Zr2Co3Al (10-10) (space group P63/mmc), 8.7 Å thick layer by PBEsol+DMFT -> computed VBM–CBM gap 0.00 eV
MnCo3 (space group P-6m2), (11-20) surface, 4.9 Å film by HSE06 -> computed VBM–CBM gap 0.00 eV
Hg6Cd2Se3STe4 (space group Pm) by HSE03 -> computed VBM–CBM gap 0.00 eV
BiSF (space group Pnma), isolated sheet, layer number N = 1 by HISS+SOC -> computed VBM–CBM gap 2.54 eV
YWN3 (space group Ama2), (100) surface, 5.6 Å film by HSEsol -> computed VBM–CBM gap 2.62 eV
MgSnBi2 (110) (space group I-42d), 7.1 Å thick layer by PBEsol (remark: doubtful: the gap is so narrow that the bands may be crossed or inverted) -> computed VBM–CBM gap 0.10 eV
In5P2As3 (100) (space group C2), 4.7 Å thick layer by HISS -> computed VBM–CBM gap 0.92 eV; vs experiment: In5P2As3 (alloy, F-43m): band gap 0.79 eV (film, 77 K, photoluminescence)
TiNb2Ge (space group Cmcm) by PBEsol+DMFT -> computed VBM–CBM gap 0.00 eV
Pb3Zn2S5 (space group C2/m) by HSE06 -> computed VBM–CBM gap 1.38 eV
Ag2HgSI2 (space group Cmc21) by evGW@r2SCAN -> computed VBM–CBM gap 2.96 eV
PtNi2Ga (space group I-4m2) by HSE06 -> computed VBM–CBM gap 0.00 eV
CoAu2AgIn (space group P3m1) by HISS -> computed VBM–CBM gap 0.00 eV
Cs2AgIrCl6 (space group Fm-3m), (110) surface, 7.1 Å film by HSE06 -> computed VBM–CBM gap 2.21 eV
Nb5W4Mo (101) (space group P4/mmm), 12.6 Å thick layer by HISS -> computed VBM–CBM gap 0.00 eV
Sc3AgIn2 (10-10) (space group P-3m1), 8.5 Å thick layer by BEEF-vdW -> computed VBM–CBM gap 0.00 eV
CrB-type LaGa (100), 8.9 Å thick layer by r²SCAN -> computed VBM–CBM gap 0.00 eV
InAl2AsSb2 (010) (space group Imm2), 6.5 Å thick layer by PBEsol+SOC -> computed VBM–CBM gap 0.15 eV
Sc2CS (11-20) (space group P63/mmc), 8.5 Å thick layer by HSE06 -> computed VBM–CBM gap 0.93 eV
PoSe3 (space group Im-3m) by HSE06 -> computed VBM–CBM gap 0.00 eV
Ag5Cu (010) (space group Amm2), 4.2 Å thick layer by PBEsol -> computed VBM–CBM gap 0.00 eV
KSrBr3 (space group Cmcm) by MS-B86bl -> computed VBM–CBM gap 5.29 eV
MoPtPd, (110) film, about 11 Å thick (on the ordered crystal's own axes), with Ni for the outermost Pd by HSEsol -> computed VBM–CBM gap 0.00 eV
Nb3Ru4Cu (100) (space group I4/mmm), 11.0 Å thick layer by HSE06 -> computed VBM–CBM gap 0.00 eV
ZnIn4P4S (11-20) (space group R3m), 8.2 Å thick layer by HSE06 -> computed VBM–CBM gap 2.01 eV
IrCo8 (001) (space group I4/mmm), 7.0 Å thick layer by HSEsol -> computed VBM–CBM gap 0.00 eV
Co2PtNi2, (110) film, about 7 Å thick (on the ordered crystal's own axes), with Al for the outermost Pt by HSE06 -> computed VBM–CBM gap 0.00 eV
TiNb (110) (space group I4/mmm), 8.2 Å thick layer by HSE06 -> computed VBM–CBM gap 0.00 eV
Ta5RhPt4 (101) (space group P4/mmm), 11.1 Å thick layer by HSE06 -> computed VBM–CBM gap 0.00 eV
NaLiZnO2 (100) (space group C2/m), 5.3 Å thick layer by SCAN+rVV10 -> computed VBM–CBM gap 2.31 eV
TiV3 (001) (space group Cmcm), 6.3 Å thick layer by HSE06 -> computed VBM–CBM gap 0.00 eV
Rh5Pt2 (space group I4/mmm) by HSE06 -> computed VBM–CBM gap 0.00 eV
CsAuTe2Se (100) (space group C2/c), 9.7 Å thick layer by PBEsol -> computed VBM–CBM gap 0.45 eV